First-principles data

- NaCuSe (space group P4/nmm, no. 129), under biaxial strain of +2.4% in the (110) plane: PET-MAD-S 1.6+D3(BJ) (machine-learned potential) lowest q = 0 optical phonon frequency ν_opt (minus sign if imaginary) 59.57 cm^-1
- BaSrHfZrO6 (space group P4/nmm, no. 129): DFT (PBE) (remark: doubtful: it includes the strain energy of another functional's geometry) formation energy from the elements -3.32 eV atom⁻¹
- ordered Ni2Ge0.25Si0.75 (space group Imm2, no. 44), 4 GPa: DFT (PBEsol) calculated band gap Eg 0.00 eV
- Lu4ScGaAl2O12 (space group R3, no. 146), under uniaxial strain of +1.2% in the [1-100] direction: DFT (PBEsol) mean atomic volume 11.5 Å³/atom
- ferroelectric orthorhombic HfO2, +2.4% uniaxial deformation along [100], cell otherwise fixed: DFT (PBEsol) lowest q = 0 optical phonon frequency ν_opt (minus sign if imaginary) 114.5 cm^-1
- Au5Sn (space group R32, no. 155), under biaxial strain of -0.75% in the (0001) plane: PET-OMat-S (machine-learned potential) mean atomic volume 18.8 Å³/atom; vs expt.: unstrained Au5Sn (R32): volume 17.88 Å³/atom (diffraction)
- TiSeTe, isolated sheet, in the MoSeTe lattice: r2SCAN meta-GGA (remark: doubtful) work function φ 5.17 eV
- In3Ga5Te3Se5 (space group P3m1, no. 156): HSEsol calculated band gap Eg 0.52 eV
- InAlO3 (space group R3), +0.75% biaxial strain in the (0001) plane: DFT (PBEsol) energy difference ΔE with respect to the unstrained lattice 1.498 meV atom⁻¹, mean biaxial stress (tension positive) 3.250 GPa
- SnSSe, isolated sheet: DFT (PBE) lowest q = 0 optical phonon frequency ν_opt (minus sign if imaginary) 63.76 cm^-1
- NaTaSO2 (space group P4/mmm, no. 123), under biaxial strain of +1% in the (110) plane: r2SCAN meta-GGA average electron effective mass 0.32 m_0
- 8H-ZnS, under biaxial strain of -3% in the (0001) plane: HSE06@PBE calculated band gap Eg 3.42 eV; vs expt.: unstrained ZnS (8H, P63mc): band gap 3.83 eV
- Li7TaAs4 (space group C2/c, no. 15): DFT (PBEsol) formation energy from the elements -0.66 eV atom⁻¹
- VPt3S8 (space group P2/m, no. 10): DFT (PBE) calculated band gap Eg 0.00 eV
- Ir2Ni6GeSi7 (space group Pm), +0.5% biaxial strain in the (001) plane: SevenNet-l3i5 (machine-learned potential) energy difference ΔE with respect to the unstrained lattice 0.402 meV atom⁻¹, mean biaxial stress (tension positive) 0.970 GPa
- Fe2HgP2O8 (space group Fddd, no. 70): r2SCAN meta-GGA largest single-site spin moment (m_max) 3.690 μB
- Ga3Al2N3As2 (space group R3m): DFT-LDA mean atomic volume 14.7 Å³/atom
- NiAs-type PtSb (space group P63/mmc, no. 194), under biaxial strain of +2% in the (11-20) plane: LDA (VWN) electronic density of states near the Fermi level (within about 0.2 eV) 0.512 states/eV per atom
- SrPdZnGe2 (space group I-4m2, no. 119), under uniaxial strain of +3% in the [100] direction: SCAN electronic density of states near the Fermi level (within about 0.2 eV) 0.333 states/eV per atom
- FeZnTe2 (space group P-4m2, no. 115), under uniaxial strain of +1.2% in the [110] direction: rev-vdW-DF2 a-axis length 4.054 Å, c-axis lattice parameter 6.077 Å, mass per unit volume 6.261 g/cm3, mean NN distance 2.661 Å, minimum first-shell distance around Fe 2.661 Å, maximum distance from Fe to its first-shell neighbors 2.891 Å
- glaserite-type K3NaSe2O8 (space group P-3m1), +3% uniaxial strain along [1-100]: r2SCAN meta-GGA (remark: doubtful: two programs disagree under PBEsol) hole effective mass (harmonic mean over directions) 4.736 m_0
- ordered CuIn0.5Al1.5 (space group Fmm2, no. 42): DFT (PBEsol) electronic density of states near the Fermi level (within about 0.2 eV) 0.347 states/eV per atom
- Mg10AlBi (space group C2, no. 5): DFT (PBE) (remark: doubtful: the k-mesh, or the interpolation on it, may be too coarse) electronic density of states near the Fermi level (within about 0.4 eV) 0.439 states/eV per atom
- NaLiTaNbO6 (space group R3, no. 146): HSE06@PBE calculated lowest direct band-gap energy E_dir 5.085 eV